| Formula | Symmetry | System | Theory | Result | measured |
|---|---|---|---|---|---|
| Al3Pt4La2Si | P-4m2 | Pd atom occupying a Pt lattice site (site 1 of 3), 1 in every 16 substituted | r²SCAN | length of lattice vector a 4.339 Å; c lattice constant 10.19 Å; average nearest-neighbor distance at the 4-coordinate dopant site 2.538 Å; volume change per atom 0.074 % | - |
| Y4SbBi3 | P2/c | - | r²SCAN | length of lattice vector a 7.709 Å; lattice constant b 8.901 Å; c lattice constant 7.708 Å | - |
| IrRuMnNb | F-43m | - | GGA-PBEsol | length of lattice vector a 6.163 Å; mass density 12.52 g/cm^3; nearest-neighbor distance averaged over all atoms 2.669 Å; minimum interatomic distance 2.669 Å | - |
| SnCs2Sb2 | C2/c | Se atom occupying a Sb lattice site, 1 in every 12 substituted | HSE | length of lattice vector a 11.04 Å; lattice constant b 15.56 Å; c lattice constant 7.547 Å; average nearest-neighbor distance at the 2-coordinate dopant site 2.941 Å; volume change per atom -0.728 % | - |
| mitrofanovite Pt3Te4 | R-3m | N substituting for Te (site 2 of 2), 1 in 16 | r²SCAN | length of lattice vector a 3.954 Å; c lattice constant 37.23 Å; average nearest-neighbor distance at the 3-coordinate dopant site 2.026 Å; volume change per atom -1.992 % | - |
| CuNi4La | F-43m | - | GGA-PBEsol | length of lattice vector a 6.901 Å | - |
| Na2K2SeTe | P4mm | - | r²SCAN | length of lattice vector a 4.889 Å; c lattice constant 8.005 Å | - |
| Ca2PN3 | Cmce | - | HSE | length of lattice vector a 5.182 Å; lattice constant b 10.31 Å; c lattice constant 11.24 Å; mass density 3.388 g/cm^3; nearest-neighbor distance averaged over all atoms 1.902 Å; minimum interatomic distance 1.618 Å | a = 5.191, b = 10.316, c = 11.289 Å (powder X-ray diffraction, on the paper's own axes) |
| CsRb4I5 | Immm | - | HSE | length of lattice vector a 9.220 Å; lattice constant b 26.61 Å; c lattice constant 5.311 Å | - |
| Hf3Ge2 | P4/mbm | Mn substituting for Hf (6-fold site), 1 in 18 | r²SCAN | length of lattice vector a 7.107 Å; c lattice constant 3.687 Å; average nearest-neighbor distance at the 6-coordinate dopant site 2.751 Å; volume change per atom -0.691 % | - |
| AgSr2GeSi2 | Fmmm | Ga atom occupying a Si lattice site, 1 in every 8 substituted | r²SCAN | length of lattice vector a 8.584 Å; lattice constant b 9.221 Å; c lattice constant 14.85 Å; average nearest-neighbor distance at the 3-coordinate dopant site 2.468 Å; volume change per atom 0.559 % | - |
| 1T-TaS2 | P-3m1 | - | r²SCAN+D3(BJ) | length of lattice vector a 3.362 Å; c lattice constant 5.919 Å | a = 3.35, c = 5.86 Å (α, CdI2 type) |